First-principles data

* tetragonal ZrGa2Al intermetallic in I-4m2, no. 119: DFT-HSE06 incompressibility 110 GPa
* KAg2PTe4 in I-42m: DFT-r2SCAN cell volume per atom 32 Å³/atom
* monoclinic Cu2HgTiSSe3 in Cm, no. 8: DFT-PBEsol cell volume per atom 22 Å³/atom
* tetragonal BaHfN2 (barium hafnium nitride) in I-42d, no. 122: DFT-HSE06 computed energy gap 3.1 eV [experiment: BaHfN2 (P4/nmm): band gap 2.17 eV (polycrystal, optical absorption edge)]
* CrB-type NbB, +4.5% (010) biaxial strain, out-of-plane dimension fixed: optB86b-vdW density of electronic states g(E) within roughly 0.2 eV on either side of the Fermi level 0.247 states/eV per atom, average band velocity magnitude at EF 5.218 10⁵ m/s, energy difference ΔE with respect to the unstrained lattice 87.66 meV atom⁻¹, average in-plane normal stress (+ tensile, − compressive) 24.59 GPa
* tetragonal CdCu2SiSe4 in I-42m, no. 121: DFT (LDA) electron effective mass m* 0.06 m0
* rhombohedral Zr2VIn3 intermetallic in R-3m, no. 166: DFT-HSE06 computed energy gap 0.0 eV
* BeCd2O3 in Imm2: DFT-HSE06 (remark: without LO-TO splitting) highest Γ-point phonon frequency 767 cm^-1
* trigonal InAl5P3Bi3 in P3m1, no. 156, in the unit cell of InAl5P3Sb3: DFT-r2SCAN average nearest-neighbour interatomic distance 2.477 angstrom, average nearest-neighbor distance at the 4-coordinate Bi site 2.673 angstrom
* monoclinic Sn3S2Se4 in Cm, no. 8: PBEsol+D3(BJ) (remark: doubtful: it includes the strain energy of another functional's geometry) formation energy per atom -0.4 eV atom⁻¹
* monoclinic ordered InP0.5As0.5 in C2/m, no. 12: DFT-HSE06 density of electronic states g(E) within roughly 0.4 eV on either side of the Fermi level 0.405 states/eV per atom
* trigonal ordered Sn0.125Si0.875 in P3m1, no. 156: MS-B86bl cell volume per atom 22 Å³/atom
* rhombohedral ordered ZnGa1.5Al0.5O4 in R-3m, no. 166: DFT-PBEsol incompressibility 190 GPa
* rhombohedral Zn2TiGeO6 in R3, no. 146: DFT-PBEsol cell volume per atom 10 Å³/atom
* monoclinic RbSnInBr4Cl2 in C2, no. 5: GW (G0W0@r2SCAN) computed energy gap 4.1 eV
* TiAl3-type TaPd3, ε = +3.6% along [100], all other strain components zero: EAM (force field) (remark: without LO-TO splitting) highest Γ-point phonon frequency 170 cm^-1
* monoclinic ordered InSBr0.5I0.5 in Cm, no. 8: r2SCAN+D3(BJ) cell volume per atom 31 Å³/atom
* tetragonal ordered Ge0.5Si2Sn0.5C2 in I-4, no. 82: DFT-HSE06 cell volume per atom 13 Å³/atom
* trigonal BaCoSiO6 in P312, no. 149, in the unit cell of BaIrSiO6: LDA+U net spin moment 0.3 μB/atom
* trigonal Ba2Rh intermetallic in P-3m1, no. 164, in the unit cell of Ba2Au: DFT-r2SCAN bulk resistivity × MFP, basal plane 30.79 10⁻¹⁶ Ω m², ρλ along the c-axis 27.83 10⁻¹⁶ Ω m²
* orthorhombic NbWS4 (niobium tungsten sulfide) in Amm2, no. 38: vdW-DF-cx computed energy gap 0.0 eV
* Co2NiSi6 in P-3m1: mBEEF formation energy per atom -0.4 eV atom⁻¹
* monoclinic Sn2Ge3Se6 in C2, no. 5: MACE-MPA-0 (machine-learned potential) frequency of the highest optical mode at Γ in the computed cell 181.6 cm^-1, E_mix (ref. Sn5Se6 and Ge5Se6, both C2/m) -2.123 meV atom⁻¹
* trigonal LiRhS2 (lithium rhodium sulfide) in P-3m1, no. 164: DFT-PBEsol (remark: without LO-TO splitting) highest Γ-point phonon frequency 331 cm^-1